Simulation summary

At the LDA level, Ga$_{2}$PSb (space group #8) (on the lattice of In2PSb) shows a density of states within about 0.2 eV of the Fermi level of 0.359 states/eV per atom. At the MS2 level, rock-salt LaS (space group Fm-3m) shows an elastic constant C44 of 23.02 GPa, a Poisson's ratio (Hill average) of 0.291, a longitudinal speed of sound in a polycrystal of 5.027 km/s, a transverse speed of sound in a polycrystal of 2.729 km/s and an elastic Debye temperature of 309.4 K. As measured, it has a Debye temperature of 276 K (NaCl type, calorimetric, from specific heat at helium temperatures). According to PBE0, LaScAl$_{2}$O$_{6}$ (space group #164) has a calculated band gap of 5.83 eV. At the EAM (force field) level, Au$_{7}$Cu (space group #12) (+3% biaxial strain in the (100) plane) shows a volume of 16.4 Å³ per atom. According to PBEsol, InGaP$_{2}$ (space group #156) has an elastic Debye temperature of 346.0 K. According to r2SCAN, a two-dimensional (2D) nanosheet of Sb$_{2}$SeTe$_{2}$ (+0.8% biaxial strain in its plane) (remark: doubtful: the k-points may have missed a band edge, or a crossing of bands) has an ionization potential of 5.12 eV. According to LDA, rock-salt CsF has a mean electron mass of 0.57 electron masses. At the MACE-MPA-0 (machine-learned potential) level, Ti3MoRuCo (space group P4mm) shows a lowest optical phonon at the zone centre (negative if imaginary) of 82.93 cm⁻¹. At the PBE+U level, Cd$_{2}$FeGaO$_{5}$ (space group #9) shows a lattice constant a of 15.52 Å, a lattice constant b of 5.702 Å, a lattice constant c of 5.506 Å and a β of the conventional cell of 110.6 °. At the LDA level, argutite (GeO$_{2}$) shows an energy of formation of -2.04 eV per atom. When it is measured, the formation enthalpy is -138.7 kcal/mol (tetragonal, 298 K). According to r2SCAN, Ca$_{2}$In$_{2}$O$_{5}$ (space group #25) has a transverse speed of sound in a polycrystal of 2.706 km/s and an elastic Debye temperature of 362.7 K. At the GW (G₀W₀@PBEsol) level, InGaAl2Sb4 (space group Cm) shows a calculated band gap of 0.94 eV. According to PBEsol, GeSi$_{5}$ (space group #12) (-1% uniaxial strain along [010]) has a longest distance from Si to its first shell of neighbours of 2.407 Å and a mean transverse strain of 0.215 %. According to r2SCAN, Nb3TaO8 (space group Cmmm) has a density of 6.886 g/cm³, a mean distance to the nearest neighbour of 1.996 Å, a lattice constant a of 6.864 Å, a lattice constant b of 6.972 Å, a lattice constant c of 5.923 Å and a mean distance from the Ta site to its 6 nearest neighbours of 2.014 Å. According to LDA, Au2NiAg (space group F-43m) (remark: without LO-TO splitting) has a top optical phonon of 182 cm⁻¹. According to SevenNet-l3i5+D3(BJ) (machine-learned potential), wurtzite AlAs (space group #186) (-2% biaxial strain in the (10-10) plane) has a lowest optical phonon at the zone centre (negative if imaginary) of 67.39 cm⁻¹. At the LDA level, CuNbO$_{3}$ (space group #167) shows a volume of 10.7 Å³ per atom. In experiments on CuNbO3 (C2/m), the volume is 13.54 Å³/atom (diffraction). At the PBEsol+D3 level, a two-dimensional (2D) nanosheet of Sb$_{2}$Te$_{3}$ shows an ionization potential of 4.98 eV. According to r2SCAN, CdZnSeTe (space group #25) (remark: without LO-TO splitting) has a top optical phonon of 180 cm⁻¹. At the PBEsol level, Sn2GeSi5 (space group R3m) (+2% biaxial strain in the (100) plane) shows a calculated band gap of 0.00 eV. At the SevenNet-l3i5 (machine-learned potential) level, Ni$_{5}$Co$_{3}$Al$_{8}$ (space group #47) shows a lowest optical phonon at the zone centre (negative if imaginary) of 92.42 cm⁻¹. According to PBEsol, CsNdNi$_{4}$As$_{4}$ (space group #12) has an energy of formation of -0.47 eV per atom. According to PBEsol, Bi2Al4O9 (space group Pbam) (+1% biaxial strain in the (001) plane) has a hole mass (harmonic mean over directions) of 1.986 m_e, an energy relative to the unstrained cell of 1.433 meV/atom and a mean in-plane stress, positive in tension of 2.254 GPa. According to PET-OMat-S (machine-learned potential), La$_{2}$SbBi (space group #166) has a volume of 36.0 Å³ per atom.